compound & symmetry & case & theory & remark & result & lab value \\
\hline
GeSiO4 & Cmmm & -1% biaxial strain in the (001) plane & WC & - & computed smallest direct gap 3.295 eV & - \\
V2Cu2C & R-3m & - & PET-OMat-S (machine-learned potential) & - & elastic constant C44 71.42 GPa; Poisson's ratio (Hill average) 0.286; longitudinal speed of sound in a polycrystal 6.151 km/s; transverse speed of sound in a polycrystal 3.365 km/s; elastic Debye temperature 490.7 K & - \\
SrAs2Se3S & P1 & - & DD-RSH-CAM & - & computed band gap 2.07 eV & - \\
Zn2InN & P63/mmc & - & DFT-PBEsol & - & lowest optical phonon at the zone centre (negative if imaginary) -34.78 cm⁻¹ & - \\
Li5PSe & P4/mmm & - & DFT-HSE06 & - & mean electron mass 0.44 m_e & - \\
Zr3PtSe8 & P-3m1 & at 3 GPa & rVV10 & - & computed band gap 0.00 eV & - \\
ordered Ge1.5Sn0.5O3 & R-3 & - & DFT-r2SCAN & doubtful & energy of formation -1.29 eV/atom & - \\
PtTe2 & Pnnm & - & optB88-vdW & - & volume 27.4 Å³/atom & PtTe2 (P-3m1): volume = 24.43 Å³/atom (diffraction) \\
GeTe & Cmc21 & on the lattice of SiTe & r2SCAN+rVV10 & - & density of states within about 0.2 eV of the Fermi level 0.174 states/eV per atom; mean Fermi velocity 3.312 10⁵ m/s & - \\
Ta5Ru & C2/m & - & PET-OMat-S (machine-learned potential) & - & volume 17.4 Å³/atom & - \\
CaZnSn & P4/nmm & - & DFT-r2SCAN & - & resistivity from phonons at 300 K (in the basal plane) 35.05 μΩ cm; resistivity from phonons at 300 K (along c) 228.1 μΩ cm; electron-phonon coupling constant λ 0.260; electrons' mean free path at 300 K 10.46 nm & - \\
TaTiWMo & F-43m & - & DFT-PBEsol & without LO-TO splitting & top optical phonon 267 cm-1 & - \\
La4ZnIn & P4/mmm & - & DFT-r2SCAN & - & density of states within about 0.2 eV of the Fermi level 1.276 states/eV per atom; Drude plasma energy (mean over directions) 3.997 eV; Drude plasma energy (in the basal plane) 4.503 eV; Drude plasma energy (along c) 2.715 eV; resistivity times mean free path, ρλ (mean over directions) 12.34 10⁻¹⁶ Ω m²; resistivity times mean free path, ρλ (in the basal plane) 10.11 10⁻¹⁶ Ω m² & - \\
ordered Sn0.25Si0.25Ge0.5 & P3m1 & - & HSE12s & - & computed band gap 0.00 eV & - \\
CaAgSb & P63mc & - & DFT-r2SCAN & - & mean electron mass 0.35 m_e & - \\
YRhPdZn & F-43m & - & DFT-PBEsol & - & energy of formation -0.65 eV/atom & - \\
IrCu2 & Immm & - & DFT-PBEsol & - & Poisson's ratio (Hill average) 0.363; longitudinal speed of sound in a polycrystal 4.721 km/s; transverse speed of sound in a polycrystal 2.187 km/s; elastic Debye temperature 316.4 K & - \\
Zn4SSeTe2 & Cm & -3% uniaxial strain along [010] & N12 & - & volume 24.1 Å³/atom & - \\
MgRh2Al & P4/mmm & - & DFT-PBEsol & - & resistivity times mean free path, ρλ (mean over directions) 11.48 10⁻¹⁶ Ω m²; resistivity times mean free path, ρλ (in the basal plane) 11.13 10⁻¹⁶ Ω m²; resistivity times mean free path, ρλ (along c) 12.27 10⁻¹⁶ Ω m²; Poisson's ratio (Hill average) 0.256; longitudinal speed of sound in a polycrystal 6.080 km/s; transverse speed of sound in a polycrystal 3.484 km/s & - \\
ScGaSe2O6F2 & Pm & - & DFT-PBEsol & - & computed smallest direct gap 3.652 eV & - \\
Cd4Hg3S6Se & R3m & at 1 GPa & DFT-r2SCAN & - & change in volume -1.625 % & - \\
Rb4HClBr2 & P2/m & -2% uniaxial strain along [001] & CHGNet 0.3.0+D3(BJ) (machine-learned potential) & without LO-TO splitting & top optical phonon 519 cm-1 & - \\
HfWS2Te2 & P3m1 & - & r2SCAN+rVV10 & - & volume 24.1 Å³/atom & - \\
W2NbMo & P-1 & - & DFT (LDA) & doubtful: it includes the strain energy of another functional's geometry & energy of mixing from WMo and WNb in the P21/m structure -44.44 meV/atom & - \\